Calculated properties

Crystal  Symmetry  Case  Method  Remark  Result  experiment
Au4Zn3  I4/mmm  -  DFT-r2SCAN  -  minimum optical phonon frequency ω_min at the Γ point (imaginary modes negative) 37.56 cm⁻¹  -
ordered ZrSiTe0.5Se0.5  P4mm  -  r2SCAN-L  -  density of states N(E) averaged over approximately EF ± 0.2 eV 0.149 states/eV per atom  -
Cd2Al  Cmmm  -  DFT-HSE06  -  theoretical E_gap 0.00 eV  -
Al3Ga2NPAs3  Cm  -  DFT-PBEsol  -  theoretical E_gap 0.30 eV  -
CsAuF5  C2/m  -  PET-MAD-S 1.6 (machine-learned potential)  without LO-TO splitting  highest-frequency Γ mode without LO–TO splitting 588 cm⁻¹  -
BePb3S4  C2/m  -  PET-OMat-S (machine-learned potential)  -  bulk modulus B 24 GPa  -
ZrWSeTe3  P3m1  -  r2SCAN+rVV10  -  minimum optical phonon frequency ω_min at the Γ point (imaginary modes negative) 19.51 cm⁻¹  -
PdNi2In  P4/mmm  -  MACE-MPA-0 (machine-learned potential)  without LO-TO splitting  highest-frequency Γ mode without LO–TO splitting 211 cm⁻¹  -
YNb2B6  P6/mmm  -  DFT-PBEsol  -  ρ(300 K) 9.2 uOhm cm  -
Heusler FeCo2Ge  Fm-3m  +1.6% uniaxial strain along [111]  HISS  -  net spin moment 1.50 μB per atom  unstrained FeCo2Ge (Fm-3m): saturation moment per atom 1.498 μB (polycrystal, saturation magnetization)
ZrNbSe4  P2/m  -  DFT-r2SCAN  -  density of states N(E) averaged over approximately EF ± 0.4 eV 0.443 states/eV per atom  -
UNI  P4/nmm  -  LDA (VWN)  -  maximum site-projected spin moment 1.794 μ_B  -
Ca2Pd2Cu  Immm  -  DFT-r2SCAN  -  ρ(300 K) 7.9 uOhm cm  -
Zn6Se2TeS3  P1  -  DFT-r2SCAN  -  static dielectric constant ε0 9.4  -
ordered LaIn0.5Ga0.5  P4/mmm  -  DFT-HSE06  without LO-TO splitting  highest-frequency Γ mode without LO–TO splitting 119 cm⁻¹  -
RbScGeCl6  P312  -1.5% biaxial strain in the (10-10) plane  DFT-r2SCAN  -  theoretical E_gap 3.43 eV  -
MgCdZnS3  R3m  -  r2SCAN+rVV10  -  volume per atom 22.2 Å^3/atom  -
ZrZn7  Fm-3m  -  HSEsol  -  theoretical E_gap 0.00 eV  -
α-Ti  P63/mmc  -  DFT-r2SCAN  -  density of states N(E) averaged over approximately EF ± 0.4 eV 1.137 states/eV per atom  -
RhNiCu6  P4/mmm  -  PET-OMat-S (machine-learned potential)  -  Voigt–Reuss–Hill shear modulus 50.59 GPa; modulus of elasticity (Hill average) 137.6 GPa; single-crystal elastic constant C11 190.3 GPa; single-crystal elastic constant C12 150.1 GPa; single-crystal elastic constant C13 148.8 GPa; single-crystal elastic constant C33 192.1 GPa  -
CaO  -  -  DFT-PBEsol  -  vL (polycrystal) 8.069 km s⁻¹; aggregate shear-wave velocity VS 4.841 km s⁻¹; Debye temperature from elastic constants 667.6 K  longitudinal speed of sound 8.155 km/s (rock salt, 298 K, Hill average of single-crystal constants, ultrasonic pulse), transverse speed of sound 4.92 km/s (rock salt, 298 K, Hill average of single-crystal constants, ultrasonic pulse), Debye temperature 674.4 K (rock salt, 298 K, from elastic constants, Hill average, pulse ultrasonics)
CuAlCOCl4  P-1  under uniaxial strain of -1% in the [100] direction  r2SCAN+D3(BJ)  without LO-TO splitting  highest-frequency Γ mode without LO–TO splitting 2167 cm⁻¹  -
Ni5ZnAl2  Cmmm  -  rSCAN  doubtful: it includes the strain energy of another functional's geometry  E_form -0.47 eV per atom  -
Zr4RuAlN2  P-6m2  -  DFT (LDA)  doubtful: it includes the strain energy of another functional's geometry  E_form -1.22 eV per atom  -
BaLu2O4  Fd-3m  -  MACE-MPA-0 (machine-learned potential)  -  volume per atom 16.8 Å^3/atom  -
ordered RuGe0.4Si0.6  P4/mmm  -  WC  -  density of states N(E) averaged over approximately EF ± 0.2 eV 0.146 states/eV per atom  -
CaTi2O5  C2  -  rigid-ion Morse (force field)  -  bulk modulus B 131 GPa  -
Al2S2Se  Imm2  -  r2SCANh  -  theoretical min. direct gap 2.229 eV  -
CN6O  Pnma  at p = 2 GPa  r2SCAN+D3(BJ)  -  theoretical E_gap 3.87 eV  -
Ti3O  R-3c  -  PBEsol+DMFT  -  max. long-lived d moment (PM state) 0.108 μ_B; largest unscreened (instantaneous) d-shell local moment 1.623 μ_B; quasiparticle mass enhancement factor m*/mb 1.243  -
Ba2Al4Si3As  P-4m2  -  SG4  -  volume per atom 21.5 Å^3/atom  -
YTeBr  Pmmn  +2% biaxial strain parallel to (001)  DD-RSH-CAM  -  theoretical min. direct gap 2.917 eV  -